| formula | symmetry | functional | remark | result | lab value |
|---|---|---|---|---|---|
| PbZrO3 | Amm2 | HSE06 | - | volume 14.6 Å³/atom | volume 14.36 Å³/atom (diffraction) |
| cadmium metagermanate | C2/c | r2SCAN, with faces that a learned potential relaxed and DFT didn't | - | formation energy of a 5 nm particle, from slabs that a learned potential relaxed and DFT didn't -1.537 eV per atom | - |
| Fe2Ge3 | R-3c | r²SCAN | - | energy of formation 0.20 eV/atom | - |
| Er$_2$MgCu$_2$(201) surface | P4/mbm | PET-MAD, on structures that it relaxed and DFT didn't | on (201), with the saddle 0.71 eV below the gas | barrier to splitting gaseous H2O by a learned potential, which relaxed the structures 0.00 eV | - |